FeNi (space group R-3m), (11-20) surface plane, 7.4 Å thick
functional: GGA-PBE
E_vac − EF: 4.24 eV

ordered Ga0.5Al0.5 (space group R-3m), (10-10) surface plane, 6.7 Å thick
functional: RPBE
E_vac − EF: 3.92 eV

ScMg3, slab model of the (111) surface, thickness: approx. 8 Å
functional: r²SCAN
E_vac − EF: 3.75 eV

Ag2Al5 (space group R-3m), (11-20) surface, 4.3 Å film
functional: GGA-PBEsol
E_vac − EF: 4.27 eV

Cu2Zn (space group C2/m), (100) surface, 11.8 Å film
functional: LDA
E_vac − EF: 4.56 eV

NiCoGeSi3 (space group R3m), (11-20) surface plane, 3.9 Å thick
functional: GGA-PBE
E_vac − EF: 4.59 eV

L10 MnGa (space group P4/mmm), (110) surface, 11.5 Å film
functional: r²SCAN
E_vac − EF: 4.50 eV

SnSb2Se2Te2 (space group R3m), sheet, 2 layers
functional: rVV10
remark: doubtful
E_vac − EF: 4.28 eV

B1 InN, (001) surface plane, 9.3 Å thick
functional: r²SCAN
remark: doubtful
E_vac − EF: 4.30 eV

theta-TaN, (11-20) surface plane, 8.8 Å thick
functional: GGA-PBEsol
E_vac − EF: 4.52 eV
observed: TaN (phase not stated): work function = 4.3 eV (film, approximate, gate metal)

B2 ScCu (space group Pm-3m), (110) surface, 13.8 Å film
functional: optB86b-vdW
E_vac − EF: 3.73 eV

CrB-type TaB, (001) surface plane, 4.7 Å thick
functional: GGA-PBEsol
E_vac − EF: 3.98 eV
observed: TaB (Cmcm): work function = 2.89 eV

Nb, (001) surface plane, 21.5 Å thick
functional: r²SCAN
E_vac − EF: 3.53 eV
observed: work function = 4.02 eV (bcc, single crystal, (001) face)

CuSnO2 (space group P4mm), 2D form, thickness 1 layer
functional: PBE+D3(BJ)
E_vac − EF: 5.09 eV

ordered Hf0.5Zr0.5S2, neutral vacancy on the sulfur sublattice (V_S) (next to 2 Hf and 1 Zr) in a sheet, 36 atoms per supercell
functional: GGA-PBE
E_vac − EF: 5.08 eV

orthorhombic PtSi (space group Pnma), (001) surface, 5.9 Å film
functional: GGA-PBEsol
E_vac − EF: 4.74 eV
observed: PtSi (Pnma): work function = 5.4 eV (approximate mid-value of reported values)

NiPtGe2 (space group P21/c), (010) surface plane, 11.9 Å thick
functional: GGA-PBE
E_vac − EF: 4.70 eV

WNbSe4 (space group C2/m), 2D form, thickness of 2 layers
functional: PBE+D3(BJ)
E_vac − EF: 5.39 eV

rock-salt MnO, (001) surface plane, 8.9 Å thick
functional: GGA-PBE
remark: not the ground state
E_vac − EF: 3.15 eV

hcp Y, (10-10) surface plane, 18.7 Å thick
functional: rVV10
E_vac − EF: 3.49 eV
observed: Y (P63/mmc): work function = 3.1 eV (photoelectric measurement)

Hf4N3 (space group I4/mmm), (100) surface plane, 4.5 Å thick
functional: GGA-PBEsol
E_vac − EF: 2.70 eV

In3PAsSb, slab model of the (100) surface, film thickness ca. 9 Å, Miller indices {100} in the underlying tetragonal lattice, N substitution at the outermost As positions
functional: revPBE
E_vac − EF: 4.65 eV

Al6FeMo (space group C2/m), (010) surface plane, 3.6 Å thick
functional: GGA-PBEsol
remark: doubtful
E_vac − EF: 3.94 eV

Ag2Li (space group P-3m1), (0001) surface plane, 20.6 Å thick
functional: GGA-PBE
E_vac − EF: 3.98 eV